Simulation summary

Compound  Space group  Case  lab value  Functional  Mean atomic volume [A^3/atom]
orthorhombic Co1 Ge1 Pt1 Si1  Pmn2_1  -  -  DFT-PBE  14
monoclinic Ag1 O10 V4  Cm  -  -  PBE+U  13
rhombohedral Re1 Se1 Te1  R3m  -  -  PBE+D3(BJ)  21
tetragonal Cu1 Nd2 O4  I4/mmm  +0.75% biaxial strain parallel to (001)  unstrained Cu1 Nd2 O4 (I4/mmm): volume = 13.53 Å³/atom (diffraction)  CHGNet 0.3.0 (machine-learned potential)  14
orthorhombic Co2 Nb3 Ni1 Ru6  Pmm2  external pressure of 4 GPa  -  DFT-PBE  14
orthorhombic Ge1 Ni8 Si3  Imm2  external pressure of 6 GPa  -  GFN1-xTB (tight binding)  12
cubic Au1 Ge1 Ni2  Fm-3m  external pressure of 3 GPa  -  rev-vdW-DF2  13
cubic ScPb2TaO6  Fm-3m  -  -  DFT (LDA)  13
cubic Ca1 O6 Pb1 Sn1 Zr1  F-43m  -  -  SevenNet-l3i5 (machine-learned potential)  14
Hf2ZrNbO8  Pmm2  -  -  DFT-PBE  11
rhombohedral Al1 Bi1 La1 O6 Sc1  R3  -  -  DFT-PBE  13
orthorhombic O4 Ti1 W1  Pmn2_1  -  -  vdW-DF-cx  11
rhombohedral Cd3 Cu2 P10  R3m  +1% uniaxial strain parallel to [1-100]  -  PET-OMat-S (machine-learned potential)  20
hexagonal MoP  -  -0.8% uniaxial strain parallel to [11-20]  unstrained MoP (P-6m2): volume = 14.35 Å³/atom (diffraction)  PET-MAD-S 1.6 (machine-learned potential)  14
rhombohedral As2 Ga5 P2 Sb1  R3m  -1.5% biaxial strain parallel to (0001)  -  DFT-PBE  23
trigonal Al2 As1 Ga1 Sb2  P3m1  -  -  DFT-PBE  28
rhombohedral Cr1 In1 O3  R3c  +2% biaxial strain parallel to (10-10)  -  MACE-MPA-0 (machine-learned potential)  12
monoclinic Bi1 Sb1 Se1 Te2  C2/m  C2/m-ordered, unlike-pair fraction 67%  -  PBE+D3(BJ)  31
hexagonal As1 Cu1 F3 Li4  P6/mmm  external pressure of 3 GPa  -  DFT-PBEsol  12
monoclinic Hf3 Si4 Zr1  Pm  external pressure of 2 GPa  -  DFT-PBE  17
Mg3Na2P2S  P4/mmm  -  -  PET-OMAD-S (machine-learned potential)  19
scheelite SrWO4  I41/a  -4.5% biaxial strain in the (001) plane  -  PET-OMAD-S (machine-learned potential)  14
tetragonal Hf1 O8 Ti1 Zr2  P-42m  -0.75% uniaxial strain parallel to [001]  -  DFT-PBEsol  11
Ba2RuNbO6  P4/mmm  -  -  DFT (LDA)  13
monoclinic Br3 Cl3 Hf2  Cm  +1% biaxial strain parallel to (001)  -  PBE+D3(BJ)  27
monoclinic Mg1 S2 Zn1  Cm  -  -  MACE-MPA-0 (machine-learned potential)  22
trigonal Al3 Lu1 N4  P3m1  -  -  DFT (r2SCAN)  12
CsCl-type RuZr  -  -  volume = 17.21 Å³/atom (diffraction)  DFT (r2SCAN)  17
orthorhombic S3 Se1 W2  Pmc2_1  -  -  PBE+D3(BJ)  18
WO3  P4/nmm  -  volume = 13.83 Å³/atom (diffraction)  DFT (LDA)  14
CuInF4  R-3m  -  -  vdW-DF-cx  13
orthorhombic Al1 In3 N4  Pmm2  -  -  PBE+D3(BJ)  15